DFT results

AlO₄P (Pnma) | LDA | electron effective mass: 0.48 electron masses
HfNbN2 (P3m1) | r2SCAN | density of states at the Fermi level: 0.697 states/eV per atom | mean Fermi velocity: 2.731 10⁵ m/s
211 MAX phase AlCNb₂ | PBE | lowest optical phonon at the zone centre (negative if imaginary): 82.58 cm⁻¹
MoReS2Te2 (P-6m2) | MS2 | density of states within about 0.2 eV of the Fermi level: 0.429 states/eV per atom
zircon-type LuVO4 (I41/amd), +1.5% uniaxial strain along [001] | PET-OMat-S (machine-learned potential) | lowest optical phonon at the zone centre (negative if imaginary): 93.78 cm⁻¹
C₂Cd₃Te₂Zn₃ (Cmm2), under biaxial strain of +1.2% in the (001) plane | PBE | energy relative to the unstrained cell: 2.028 meV/atom | mean in-plane stress, positive in tension: 1.264 GPa
Al₂Ga₃InN₆ (P3m1), (11-20) in-plane biaxial strain of +2%, no out-of-plane cell relaxation | HSE06@PBE | theoretical band gap: 1.94 eV
B20 MnSi | WC | density of states within about 0.2 eV of the Fermi level: 0.715 states/eV per atom | spin polarisation near the Fermi level: -28.59 % | largest spin moment on one atom: 0.874 μB; vs experiment: ordered moment 0.4 μB (cubic B20, for Mn, 0 K)
ordered In₀.₅Al₀.₅N (R3m) | HSE06 | theoretical band gap: 1.94 eV; vs experiment: In0.5Al0.5N (alloy, wurtzite, P63mc): optical gap 2.56 eV (film, sputtered on sapphire, degenerate n-type 10^20-10^21 cm-3, Burstein-Moss shifted)
ordered Ga₀.₂₅Al₀.₇₅N (P-43m), under biaxial strain of +1.6% in the (001) plane | HSE06@PBE | theoretical smallest direct gap: 4.475 eV; vs experiment: Ga0.25Al0.75N (alloy, wurtzite, P63mc): band gap 5.25 eV (film, 300 K, deep-UV photoluminescence)
As₂Ni₄Zr (P4₂/mnm), under biaxial strain of -1% in the (001) plane | r2SCAN | density of states within about 0.4 eV of the Fermi level: 0.673 states/eV per atom
ordered Si₁.₅Ge₀.₅C (P3m1) | PBE | density of states within about 0.2 eV of the Fermi level: 0.249 states/eV per atom